compound, symmetry, theory, remark, formation enthalpy [eV atom⁻¹], experiment
ordered Ge0.25Si0.75O2, R3m, PBE+D3, doubtful: it includes the strain energy of another functional's geometry, -2.37, -
AgAuNi2, Pmm2, DFT-PBEsol, -, 0.23, -
LiO3Ta, P4/mbm, DFT-PBE, -, -2.64, "LiO3Ta (rhombohedral, R3c): formation enthalpy -1416 kJ/mol (powder, 298 K, oxide melt solution calorimetry with thermochemical cycle)"
Se3SrZr, P63/mmc, DFT-PBE, doubtful: it includes the strain energy of another functional's geometry, -1.47, -
AlHf2NbO8, I-4, DFT-r2SCAN, -, -3.41, -
1T-Te2V, P-3m1, DFT (LDA), doubtful, -0.33, -
ordered Sc0.5In0.5N, Pna21, PET-OMAD-S (machine-learned potential), -, -0.89, -
MoSi2Zr, Pmm2, SevenNet-l3i5 (machine-learned potential), doubtful: it relaxed to a cell whose proportions differ from the given one's by over 8%, -0.47, -
ordered WS1.5Se0.5, Pmc21, PBE+D3(BJ), -, -0.85, -
ordered BaSc2Zr0.5Ti0.5O6, Pm, DFT-PBEsol, -, -3.28, -
HfSn3O8, Pmmm, DFT-r2SCAN, doubtful: it includes the strain energy of another functional's geometry, -2.21, -
WRuP2Cl2, P-6m2, DFT (LDA), doubtful: it includes the strain energy of another functional's geometry, -0.20, -
Hf2TiO6, Immm, MACE-MPA-0 (machine-learned potential), -, -3.40, -
NiPdPt2Si4, Pm, PET-OMat-S (machine-learned potential), -, -0.57, -
ZnGeN2, P21/c, DFT-PBE, -, -0.08, -
PrTiFe11, Imm2, DFT-PBE, -, -0.03, -
AlBN2, Cmm2, vdW-DF, -, -1.07, -
GePbSe3, R3m, TPSS, doubtful: it includes the strain energy of another functional's geometry, -0.22, -
B8OsRu3, Amm2, DFT (LDA), -, -0.29, -
BiLiO2, P4mm, vdW-DF2, doubtful: it includes the strain energy of another functional's geometry, -1.65, -
Co6MoTi, P-6m2, DFT-r2SCAN, -, 0.01, -
ScNbO4, P-4m2, DFT-r2SCAN, -, -3.27, -
CsCl-type AlTi, -, AM05, -, -0.28, AlTi (P4/mmm): formation enthalpy -74.5 kJ/mol
InO7ScZn4, P63/mmc, SevenNet-0 (machine-learned potential), -, -1.86, -